First-principles data

mBEEF run on C18H10Cl2O2S2 (P-1) finished: calculated min. direct gap = 1.549 eV [observed: optical gap 2.08 eV (295 K, optical spectroscopy)]
B1WC run on C8H7ClO2Ru (P-1), +1% biaxial strain in the (001) plane finished: calculated min. direct gap = 3.985 eV
SG4 run on SrPbTe2 (P4/mmm), on the lattice of CaPbTe2 finished: calculated min. direct gap = 0.953 eV
GW (G₀W₀@r2SCAN) run on ScAgSe2 (P3m1) finished: calculated min. direct gap = 2.619 eV
LDA run on CCl2F3I (Cmce), +2.4% uniaxial strain along [001] finished: calculated min. direct gap = 1.954 eV
r2SCAN+rVV10 run on Pb3Sn2S2Te3 (R3m) finished: calculated min. direct gap = 0.559 eV
B3PW91 run on MgAl2GeO6 (P-3m1) finished: calculated min. direct gap = 1.838 eV, median optical transition energy E_med = 13.08 eV
evGW0@r2SCAN run on K2TaNbO6 (Fm-3m) finished: calculated min. direct gap = 3.176 eV
r2SCAN run on Ga2Al2PAs3 (P3m1), +2% uniaxial strain along [0001], other dimensions held finished: calculated min. direct gap = 1.468 eV
HSE06+D3(BJ) run on C22H12N2O2S (P-1), at 3 GPa finished: calculated min. direct gap = 1.182 eV
DD-RSH-CAM run on Li3CrO3H3 (R3), on the lattice of Li3MoO3H3 finished: calculated min. direct gap = 4.330 eV
HSE06@PBE run on cesium iodate (R3m), -1.6% biaxial strain in the (0001) plane finished: calculated min. direct gap = 4.011 eV [observed: unstrained CsIO3 (R3m): band gap 4.2 eV (powder)]
HSE06+D3(BJ) run on TiSn3SSe7 (P3m1) finished: calculated min. direct gap = 0.960 eV
GW (G₀W₀@r2SCAN) run on 4H-zinc sulphide, +0.5% biaxial strain in the (11-20) plane finished: calculated min. direct gap = 3.469 eV, median optical transition energy E_med = 7.650 eV [observed: unstrained ZnS (4H, P63mc): band gap 3.85 eV]
WC run on MgTiBr6 (R-3) finished: calculated min. direct gap = 1.171 eV
r2SCAN run on Ti3SnO8 (Immm) finished: calculated min. direct gap = 2.206 eV